Computed values

compound  space group  system  functional  remark  highest phonon wavenumber at q = 0 (without LO–TO splitting) [1/cm]  measured
CaIrRuSn$_2$  I-4m2, No. 119  -  DFT-r2SCAN  without LO-TO splitting  241  -
SrAl$_2$P$_2$  R-3m, No. 166  on the lattice of SrIn2P2  DFT-HSE06  without LO-TO splitting  394  -
Ga$_2$Te$_5$  I4/m, No. 87  -  DFT-r2SCAN  without LO-TO splitting  236  -
Ta$_3$S$_2$  I4/mmm, No. 139  -  rVV10  without LO-TO splitting  294  -
ordered MnS$_{0.75}$Se$_{0.25}$  Cm, No. 8  on the lattice of Cd4S3Se  DFT-PBEsol  without LO-TO splitting  234  -
ScPdCoGa  F-43m, No. 216  -  DFT-PBEsol  not the ground state; without LO-TO splitting  262  -
InGa$_3$As$_3$Sb  P3m1, No. 156  -  DFT-PBEsol  without LO-TO splitting  254  -
Ca$_2$RuGaN  P4/mmm, No. 123  -  DFT-HSE06  without LO-TO splitting  703  -
SnW$_2$Se$_6$  C2/m, No. 12  -  rVV10  without LO-TO splitting  277  -
ordered Sn$_{0.25}$Si$_{0.75}$  Pmmn, No. 59  -  DFT-r2SCAN  without LO-TO splitting  497  -
CaZnOS  P6$_3$mc, No. 186  +1.5% uniaxial strain along [11-20]  r2SCAN+D3(BJ)  without LO-TO splitting  626  -
NbS2  P42/mnm  at 2.5 GPa  DFT-PBEsol  without LO-TO splitting  452  NbS2 (3-layer polytype, R3m) at ambient pressure: highest zone-centre phonon = 450 cm⁻¹ (Raman spectroscopy)
ScTiCu  P4/nmm, No. 129  -  DFT-PBEsol  without LO-TO splitting  288  -
AlLiMg2Se4  Cm, No. 8  -  MACE-MPA-0 (machine-learned potential)  without LO-TO splitting  386  -
MnSn  P2$_1$3, No. 198  -  DFT-PBEsol  without LO-TO splitting  247  -
Cs$_2$CaMnBr$_6$  P-3m1, No. 164  -  DFT-PBEsol  without LO-TO splitting  256  -